Simulation summary

formula	symmetry	system	theory	remark	result	experimental value
rock salt NaI	-	-3% uniaxial strain along [111]	DFT-PBEsol	doubtful; without LO-TO splitting	highest zone-center phonon 132 cm⁻¹	NaI (Fm-3m): highest zone-centre phonon 115 cm⁻¹ (film, far-infrared transmission)
Ca2FeVO6	P4/mmm	-	SevenNet-0 (machine-learned potential)	-	lowest optical phonon at the zone centre (negative if imaginary) -216.6 cm⁻¹	-
MnNi2Zn	Pmmm	-	DFT-PBE	-	magnetic moment 1.09 μB per atom	-
AlP	F-43m	on the lattice of AlAs	PBE0@PBE	-	calculated band gap 3.16 eV	unstrained AlP (F-43m): band gap 2.5 eV (300 K)
LiAuB2C2	P-3m1	-	DFT-r2SCAN	-	density of states within about 0.2 eV of the Fermi level 0.243 states/eV per atom; elastic constant C11 438.6 GPa; elastic constant C12 197.9 GPa; elastic constant C13 8.08 GPa; elastic constant C33 35.27 GPa; elastic constant C44 -2.49 GPa	-
In2Ga2SiO8	C2/m	-	MACE-MPA-0 (machine-learned potential)	-	bulk modulus 143 GPa	-
Ti2TaW3	P3m1	+1.6% biaxial strain in the (0001) plane	rVV10	-	volume 17.0 Å³ per atom	-
TaMo	Cmmm	-	DFT-PBE	-	transverse speed of sound in a polycrystal 2.421 km/s; elastic Debye temperature 315.6 K	-
LiCuCl2	P3m1	-	GW (G₀W₀@LDA)	-	calculated band gap 3.10 eV	-
ordered Ge0.5Si4.5C	P3m1	+2.25% biaxial strain in the (0001) plane	DFT-PBE	-	volume 18.2 Å³ per atom	-
CoAgSi2	Pmc21	-2% biaxial strain in the (100) plane	MACE-MPA-0 (machine-learned potential)	doubtful: it relaxed to a cell whose proportions differ from the given one's by over 8%	volume 13.9 Å³ per atom	-
NaBaF3	Pm-3m	-	DFT-PBEsol	-	formation energy -3.27 eV per atom	-
trigonal Se	P3121	-	DFT-PBEsol	-	calculated smallest direct gap 1.163 eV	smallest direct gap 1.95 eV (at an unstated temperature)
MnBi2Te4	-	nanosheet, +3% biaxial strain in its plane	SCAN	-	largest spin moment on one atom 4.403 μB	-
LaYO3	P-3m1	-1.6% biaxial strain in the (0001) plane	DFT (LDA)	-	strain normal to the (0001) plane 1.937 %	-
Rb3NiGe2O7	C2/c	-	DFT-r2SCAN	-	largest spin moment on one atom 1.950 μB	-
ordered Hg0.25Zn0.75S	P3m1	+0.75% biaxial strain in the (0001) plane	mBJ	-	hole mass (harmonic mean over directions) 0.731 m_e	-
HfNbCN	P4/mmm	-	MACE-MPA-0 (machine-learned potential)	-	bulk modulus 308 GPa	-
Mg3Zr2O7	I4/mmm	-	rigid-ion Morse (force field)	-	lowest optical phonon at the zone centre (negative if imaginary) -194.2 cm⁻¹	-
RuPt3GeSi3	Pm	-	PET-OMat-S (machine-learned potential)	-	shear modulus (Hill average) 71.07 GPa; Young's modulus (Hill average) 188.1 GPa; Poisson's ratio (Hill average) 0.323; longitudinal speed of sound in a polycrystal 4.876 km/s; transverse speed of sound in a polycrystal 2.491 km/s; elastic Debye temperature 334.8 K	-
BaNa2S2	P-3m1	on the lattice of BaAg2S2	HSE06@PBE	-	calculated band gap 4.04 eV	-
SiPI	P3m1	-	DFT (LDA)	-	density of states within about 0.2 eV of the Fermi level 0.314 states/eV per atom; mean Fermi velocity 3.510 10⁵ m/s	-
GaAl5As6	P3m1	-	DFT-PBEsol	-	density 3.955 g/cm³; mean distance to the nearest neighbour 2.456 Å; lattice constant a 4.006 Å; lattice constant c 19.77 Å; mean distance from the As site to its 4 nearest neighbours 2.459 Å	-
NaBiS2	R-3m	-	DFT-PBE	-	volume 24.7 Å³ per atom	-
Au	-	-	SevenNet-0 (machine-learned potential)	-	volume 18.1 Å³ per atom	volume 16.96 Å³/atom (diffraction)
HfTi2IrSi4	Pm	+1.2% biaxial strain in the (001) plane	MACE-MPA-0 (machine-learned potential)	-	volume 15.1 Å³ per atom	-
Co4Ag3Al7	P3m1	-	EAM (force field)	doubtful: it relaxed to a cell whose proportions differ from the given one's by over 8%; without LO-TO splitting	highest zone-center phonon 306 cm⁻¹	-
AuCuSb	Pmm2	-1.5% biaxial strain in the (001) plane, other dimensions held	DFT-PBEsol	-	mean distance to the nearest neighbour 2.648 Å; shortest distance from Au to its first shell of neighbours 2.608 Å; longest distance from Au to its first shell of neighbours 2.938 Å	-
RuCu3	R-3m	-	PET-OMat-S (machine-learned potential)	-	elastic constant C44 58.89 GPa; Poisson's ratio (Hill average) 0.321; longitudinal speed of sound in a polycrystal 5.189 km/s; transverse speed of sound in a polycrystal 2.665 km/s; elastic Debye temperature 382.9 K	-
ordered AlSe0.5S0.5	P-6m2	+0.8% biaxial strain in the (0001) plane	PBE+D3(BJ)	-	lattice constant a 3.668 Å; lattice constant c 15.90 Å; density 2.958 g/cm³; mean distance to the nearest neighbour 2.392 Å; shortest distance from Al to its first shell of neighbours 2.348 Å; longest distance from Al to its first shell of neighbours 2.569 Å	-
WMo2	P-3m1	-2.4% uniaxial strain along [0001]	DFT-PBE	-	calculated band gap 0.00 eV	-
argutite (GeO2)	-	-	DFT-PBEsol	doubtful	mean electronic relative permittivity 4.714; long-wavelength refractive index (mean over directions) 2.171	electronic permittivity 4.1 (in the basal plane), refractive index 2.016 (crystalline, 6-coordinated Ge, at 589 nm, mean over crystal directions if anisotropic)